Simulation summary

Crystal & Symmetry & System & Method & Remark & Result & lab value \\
\hline
Ni2Co4Al3 & P-3m1 & on the lattice of Ti2Co4Al3 & vdW-DF-cx+SOC & - & density of states within about 0.2 eV of the Fermi level 1.300 states/eV per atom; largest spin moment on one atom 1.205 μB; largest orbital moment on one atom, in size 0.070 μB & - \\
Rb₂CdGeTe₄ & No. 121 & lattice fixed to that of Cs₂CdGeTe₄ & r²SCAN & - & calculated smallest direct gap 1.283 eV & - \\
Ba₂PbTe₃ & No. 164 & - & TPSS & - & mean electron mass 0.26 m_e & - \\
zinc diarsenide & No. 164 & - & r²SCAN & - & volume 18.9 Å³/atom & ZnAs2 (P21/c): volume = 23.29 Å³/atom (diffraction) \\
La₂CoAuC & No. 123 & - & PBEsol & doubtful: the average over energy may be far from the value at the Fermi level itself, and can even change the other way & density of states within about 0.2 eV of the Fermi level 0.561 states/eV per atom & - \\
Ba₁₀N₄SeS₃ & No. 1 & - & r²SCAN & - & mean electron mass 0.39 m_e & - \\
sodium disulfide & No. 64 & [100]–[010] shear strain: +0.75% & LDA & - & calculated band gap 1.53 eV & - \\
Sc₂InAl₂N₅ & No. 2 & - & optB88-vdW & doubtful: it includes the strain energy of another functional's geometry & energy of formation -1.53 eV/atom & - \\
LaGeNbO₆ & No. 163 & - & PBEsol & - & elastic constant C33 174.2 GPa; elastic constant C44 54.69 GPa; Poisson's ratio (Hill average) 0.336; longitudinal speed of sound in a polycrystal 6.255 km/s; transverse speed of sound in a polycrystal 3.107 km/s; elastic Debye temperature 440.3 K & - \\
YGaCl6 & Fm-3m & - & SevenNet-0 (machine-learned potential) & - & volume 32.2 Å³/atom & - \\
HfTiVN₄ & No. 36 & - & GFN1-xTB (tight binding) & doubtful: it relaxed to a cell whose proportions differ from the given one's by over 8%; without LO-TO splitting & top optical phonon 672 cm-1 & - \\
sulfur trioxide & No. 14 & biaxial ε_∥ = +3%, (001) plane & r2SCAN+D3(BJ) & - & volume 13.2 Å³/atom & unstrained SO3 (P21/c): volume = 13.78 Å³/atom (diffraction) \\
Zr₆W & No. 148 & - & vdW-DF2 & - & density of states within about 0.2 eV of the Fermi level 1.264 states/eV per atom & - \\
Lu₆TeO₁₂ & No. 148 & - & MS2 & doubtful: it includes the strain energy of another functional's geometry & energy of formation -3.26 eV/atom & - \\
Mg₃CdSn₂S₆ & No. 99 & - & r2SCAN+rVV10 & - & energy of formation -0.81 eV/atom & - \\
Mn₂AlIn & No. 123 & - & LDA & - & net moment 1.16 μB/atom & - \\
CoRhCl₆ & No. 148 & pressure: 6 GPa & r²SCAN & doubtful: the run may have ended in a false, metastable or unconverged electronic or spin state & lattice constant a 5.721 Å; lattice constant c 15.50 Å; density 4.246 g/cm³; mean distance to the nearest neighbour 2.311 Å; shortest distance from Co to its first shell of neighbours 2.334 Å; longest distance from Co to its first shell of neighbours 2.334 Å & - \\
aluminum titanate & No. 58 & pressure: 5 GPa & r²SCAN & - & mean electron mass 2.16 m_e & - \\
Chevrel-phase Mo₃Te₄ & - & - & r²SCAN & - & volume 26.4 Å³/atom & volume = 24.94 Å³/atom (293 K, diffraction) \\
VNiGe & No. 129 & - & MS-PBEl & - & calculated band gap 0.00 eV & - \\
Au₃Bi & No. 59 & - & HSE06 & - & density of states within about 0.2 eV of the Fermi level 0.307 states/eV per atom & - \\
Fe₅Al₆ & No. 71 & biaxial ε_∥ = +0.5%, (010) plane & EAM (force field) & - & volume 14.7 Å³/atom & - \\
Sc₅Bi₄Te & No. 139 & - & r²SCAN & - & density of states within about 0.2 eV of the Fermi level 0.302 states/eV per atom & - \\
TlVF₈ & No. 38 & - & PET-MAD-S 1.6 (machine-learned potential) & - & bulk modulus 49 GPa & - \\